Calculated properties

Compound  Space group  System  Theory  Calculated band gap [eV]  lab value
Ce1 La1 Te6  -  2D sheet, -1% biaxial strain in its plane  DFT-PBEsol  0.00  -
Ti6FeTeS  P-6  on the lattice of Zr6FeTeS  DFT (LDA)  0.00  -
N3 Ta1 V2  I4/mmm, #139  -  DFT-PBE  0.00  -
willemite-II Si3N4  I-43d  at 3 GPa  PBE0@PBE  6.26  Si3N4 (amorphous) at ambient pressure: band gap 5.0 eV (stoichiometric)
Ge4S2TeSe  Pm  -  rVV10  0.79  -
marcasite-type ruthenium diphosphide  Pnnm, #58  -  DFT-HSE06  1.18  optical gap 1.0 eV (ceramic, 298 K, approximate, sintered, diffuse reflectance)
Cd3 Zr1  Pm-3m, #221  -  DFT-PBEsol  0.00  -
Pt1 Se4 Zr1  P2/c, #13  -  DFT-r2SCAN  0.52  -
magnesium iodide  -  2D sheet, +1.6% uniaxial strain in its plane, at right angles to a shortest lattice vector  DFT-PBE  3.60  -
lead bromide  P-3m1, #164  -  DFT (LDA)  2.17  PbBr2 (Pnma): band gap 4.1 eV (8 K, two-photon excitation spectroscopy)
tin disulfide  -  2D sheet, +3% biaxial strain in its plane  DFT-PBEsol  1.52  -
In3AlP4  Amm2  -  SCAN  1.32  In3AlP4 (alloy, P63mc): band gap 2.05 eV (nanostructure, 300 K, cathodoluminescence)
tetragonal perovskite sodium tantalate  -  -  HSE06@PBE  4.07  NaTaO3 (orthorhombic perovskite, Pnma): band gap 4.0 eV
Al3PN2  Cmc21  -  HSE06@PBE  3.41  -
Cd1 O6 Sn1 Zn4  Cm, #8  -  DFT-HSE06  1.00  -
Ca5 Cd1 O6  Cm, #8  -  DFT-HSE06  3.81  -